Computed values

Hf2SrBaO6 in P4/mmm was studied in PBEsol, where its lattice constant a equals 5.835 Å, its lattice constant c equals 4.124 Å, its density equals 8.018 g/cm³, its mean distance to the nearest neighbour equals 2.232 Å, its shortest distance from O to its first shell of neighbours equals 2.062 Å and its longest distance from O to its first shell of neighbours equals 2.063 Å. Within PBE, TiZr2HfO8 in P-4m2 (external pressure of 16 GPa) is found to have a lattice constant a of 3.496 Å, a lattice constant c of 10.12 Å, a density of 7.211 g/cm³ and a mean distance to the nearest neighbour of 2.022 Å. Within PBE+U, W2CrCsO8 in Pccm is found to have a lattice constant a of 4.982 Å, a lattice constant b of 9.564 Å and a lattice constant c of 7.970 Å. BiSnSbS4 in I-4m2 (external pressure of 3 GPa) was studied in PBE, where its lattice constant a equals 5.582 Å, its lattice constant c equals 11.04 Å, its density equals 5.577 g/cm³, its mean distance to the nearest neighbour equals 2.750 Å, its shortest distance from S to its first shell of neighbours equals 2.696 Å and its longest distance from S to its first shell of neighbours equals 2.824 Å. Within LDA, In4PBi3 in Amm2 (+0.5% axial strain in the [010] direction) is found to have a lattice constant a of 4.357 Å, a lattice constant b of 10.92 Å, a lattice constant c of 8.834 Å, a density of 8.824 g/cm³, a mean distance to the nearest neighbour of 2.865 Å and a shortest distance from P to its first shell of neighbours of 2.676 Å. Within PBE, CrMnB8 in C2/m is found to have a lattice constant a of 7.177 Å, a lattice constant b of 2.899 Å, a lattice constant c of 7.171 Å, a density of 4.352 g/cm³, a mean distance to the nearest neighbour of 1.792 Å and a β of the conventional cell of 98.31 °. NiAuSeTe in R3m (external pressure of 12 GPa) was studied in PBEsol, where its lattice constant a equals 3.516 Å, its density equals 11.16 g/cm³, its mean distance to the nearest neighbour equals 2.494 Å and its mean distance from the Au site to its 6 nearest neighbours equals 2.756 Å. PdFe3Ta2 in P63/mmc was studied in PBE, where its lattice constant a equals 4.839 Å and its lattice constant c equals 8.220 Å. Within PBE, WHfO4 in P21 is found to have a lattice constant a of 5.080 Å, a lattice constant b of 5.041 Å, a lattice constant c of 5.328 Å, a density of 10.62 g/cm³, a mean distance to the nearest neighbour of 2.069 Å and a β of the conventional cell of 102.2 °. NdRe2Fe10 in Immm was studied in PBE, where its lattice constant a equals 4.684 Å, its lattice constant b equals 8.534 Å and its lattice constant c equals 8.712 Å. Within PBEsol, PtZnF6 in R-3 is found to have a lattice constant a of 4.989 Å, a lattice constant c of 13.73 Å, a density of 6.304 g/cm³ and a mean distance to the nearest neighbour of 1.952 Å. As measured, it has a = 4.98, c = 13.82 Å (diffraction) and a density of 6.31 g/cm³ (LiSbF6 type, powder). SiO2 in P6222 (at 4 GPa) was studied in PBE, where its lattice constant a equals 5.071 Å, its lattice constant c equals 5.579 Å, its density equals 2.409 g/cm³, its mean distance to the nearest neighbour equals 1.622 Å, its shortest distance from Si to its first shell of neighbours equals 1.622 Å and its longest distance from Si to its first shell of neighbours equals 1.622 Å. Experiment gives SiO2 (β-quartz, P6222) at ambient pressure a = 5.02, c = 5.48 Å (single crystal, high-temperature phase, stable above 573 C) and a density of 2.53 g/cm³ (high-temperature form).